DFT results

compound; symmetry; expt.; theory; remark; formation enthalpy [eV atom⁻¹]
orthorhombic copper indium aluminum oxide (Cu₂InAlO₄); Imm2; -; r2SCAN meta-GGA; doubtful: it includes the strain energy of another functional's geometry; -1.8
monoclinic NiRu₃GeSi₃; Pm; -; PW91; -; -0.4
hexagonal protactinium nitride (PaN); P6₃mc; -; rev-vdW-DF2; -; -1.3
tetragonal hafnium tin selenide (HfSn₃Se₈); I4̄2m; -; r2SCAN meta-GGA; -; -0.5
TaTiSi2; Cmmm; -; LAK; -; -0.3
orthorhombic GaB₃N₂Sb₂; Pmm2; -; rev-vdW-DF2; -; 0.5
hexagonal Mg-La-Cu compound Mg₂LaCu₉; P6₃/mmc; -; MACE-MPA-0 (machine-learned potential); -; -0.2
hexagonal potassium antimonide (K₃Sb); P6₃/mmc; formation enthalpy -188 kJ/mol, or -0.487 eV/atom (hexagonal DO18, 298 K); PET-OMAD-S (machine-learned potential); -; -0.4
hexagonal ordered AlSe₀.₅S₀.₅; P6₃mc; -; DFT-LDA; -; -0.8
monoclinic Sb₂Ga₂P₃As; Pm; -; DFT (PBEsol); -; 0.0
HfTi3O8; P-42m; -; DFT (PBEsol); -; -3.1
AlInGa2O6; R3; -; DFT-LDA; doubtful: it includes the strain energy of another functional's geometry; -2.3
rhombohedral AgNaBrI; R3m; -; PBE+D3(BJ); -; -1.1
trigonal TaSiC₂; P3m1; -; DFT-LDA; doubtful: it includes the strain energy of another functional's geometry; 0.0
WMoTe4; P-3m1; -; PET-OMat-S (machine-learned potential); doubtful: it includes the strain energy of another functional's geometry; -0.2
orthorhombic ordered Zr₀.₂₅Hf₀.₇₅Si₂; C222; -; SevenNet-l3i5 (machine-learned potential); -; -0.5
orthorhombic Al₆InP₅As₂; Imm2; -; DFT (PBEsol); -; -0.5
In6Sn; C2/m; -; MACE-MPA-0 (machine-learned potential); doubtful: it relaxed to a cell whose proportions differ from the given one's by over 8%; 0.0
monoclinic indium telluride (In₂Te₃); C2/m; In2Te3 (F-43m): formation enthalpy -45.8 kcal/mol (298 K); r2SCAN+D3(BJ)-ATM; doubtful: it includes the strain energy of another functional's geometry; -0.3
tetragonal Ru-Ir-Cu-Al compound RuIrCuAl; P4mm; -; RPBE; -; -0.2
cubic CaSiO3 perovskite; Pm-3m; CaSiO3 (P-1): formation enthalpy -1635 kJ/mol (298 K, Kubaschewski's thermochemical tables); DFT (PBE); -; -2.8
trigonal zirconium titanium carbide (Zr₂TiC₃); P3̄m1; -; revPBE; doubtful: it includes the strain energy of another functional's geometry; -0.9
cubic cesium titanium selenide (Cs₄TiSe₄); P4̄3m; -; r2SCAN meta-GGA; -; -1.4
orthorhombic yttrium gold titanium oxide (YAuTi₂O₆); Pmn2₁; -; DFT (PBEsol); -; -2.7